{"formula": "RbSnBr₃", "sg": "#62", "xc": "DFT-HSE06", "computed Eg [eV]": 1.60}
{"formula": "Pb(OH)2", "sg": "Cmc21", "xc": "r2SCAN+rVV10", "ΔHf [eV per atom]": -1.12, "observed": "Pb(OH)2 (phase not stated): formation enthalpy = -515.9 kJ/mol (298 K)"}
{"formula": "LuCoAl", "sg": "#166", "xc": "DFT-r2SCAN", "maximum atomic magnetic moment μ_max [Bohr magnetons]": 1.63, "spontaneous magnetization [T]": 0.00, "absolute value of the spin polarization at EF [%]": 0.0, "energy gain of the FM state over the most stable alternative spin configuration [meV per magnetic atom]": -8}
{"formula": "MoNTe", "sg": "#129", "xc": "r2SCAN+rVV10", "volume [Å3/atom]": 17.8}
{"formula": "MgV₂O₆", "sg": "#139", "xc": "DFT-r2SCAN", "volume [Å3/atom]": 27.5, "observed": "MgV2O6 (C2/m): volume = 11.28 Å³/atom (diffraction)"}
{"formula": "Na2CdSe2", "sg": "Pnma", "xc": "DD-r2SCANH with spin-orbit coupling", "computed Eg [eV]": 2.69}
{"formula": "K₃LuCl₆", "sg": "#146", "xc": "DFT-PBE", "ΔHf [eV per atom]": -2.15}
{"formula": "half-Heusler TiPtSn", "sg": "#216", "case": "start: HSE06", "xc": "G₀W₀@HSE06", "minimum direct G0W0 band gap (HSE06 starting point) [eV]": 1.84, "minimum direct gap minus fundamental gap (G0W0 on HSE06) [eV]": 0.68}
{"formula": "VFe₂Ru", "sg": "#216", "xc": "DFT-r2SCAN", "computed Eg [eV]": 0.00}
{"formula": "Ca₃Tm", "sg": "#194", "xc": "DFT-PBE", "ΔHf [eV per atom]": 0.14}
{"formula": "CaP₂N₄", "sg": "#40", "xc": "DFT-r2SCAN", "bulk modulus B0 [GPa]": 149}
{"formula": "Lu2MgSe4", "sg": "Fd-3m", "xc": "DFT-HSE06", "computed smallest direct band-gap energy Eg,dir [eV]": 2.26}
{"formula": "MnCrB2O5", "sg": "P-1", "xc": "r2SCAN+U+rVV10", "density [g cm⁻³]": 3.67, "energy above the lowest-energy combination of other phases [meV atom⁻¹]": 61}
{"formula": "CsTl₄BrF₄", "sg": "#63", "xc": "DFT-HSE06", "computed smallest direct band-gap energy Eg,dir [eV]": 4.00}
{"formula": "Ga₂Cr₃O₈", "sg": "#12", "xc": "r2SCAN+U", "remark": "the magnetic order is undecided", "maximum atomic magnetic moment μ_max [Bohr magnetons]": 2.35, "spontaneous magnetization [T]": 0.66, "energy gain of the FM state over the most stable alternative spin configuration [meV per magnetic atom]": 0.0}
{"formula": "BaGdMo₂O₆", "sg": "#4", "xc": "r2SCAN+U", "computed Eg [eV]": 1.35}
{"formula": "β-PtO₂", "sg": "#58", "xc": "DD-r2SCANH with spin-orbit coupling", "minimum direct energy gap less the fundamental gap with the dielectric-dependent hybrid DD-r²SCANH [eV]": 0.15}
{"formula": "BS", "sg": "#166", "xc": "DFT-HSE06", "computed smallest direct band-gap energy Eg,dir [eV]": 4.01}
{"formula": "MgFeMo₂O₈", "sg": "#13", "xc": "r2SCAN+U", "ΔHf [eV per atom]": -2.12}
{"formula": "NbTeBr₂Cl", "sg": "#13", "xc": "DFT-HSE06", "computed Eg [eV]": 1.63}
{"formula": "CoCrO₄", "sg": "#82", "xc": "DFT-PBE", "density [g cm⁻³]": 2.28, "atomisation energy per atom [eV per atom]": 5.08, "density of states at the Fermi energy [per eV per atom]": 0.20, "observed": "CoCrO4 (phase not stated): density = 4 g/cm³ (298 K)"}
{"formula": "(POCl₃)(Cl₂)", "sg": "#7", "case": "gap: HSE06, wavelength: 589, thickness: 500", "xc": "r2SCAN+D4", "computed Kane energy EP of the lowest direct interband transition [eV]": 0.05}
{"formula": "NiMn₂TeO₆", "sg": "#14", "xc": "r2SCAN+U", "density [g cm⁻³]": 6.03, "energy above the lowest-energy combination of other phases [meV atom⁻¹]": 26}
{"formula": "Na₃Bi₃O₈", "sg": "#6", "xc": "r2SCAN+D3", "density [g cm⁻³]": 7.02, "energy above the lowest-energy combination of other phases [meV atom⁻¹]": 24}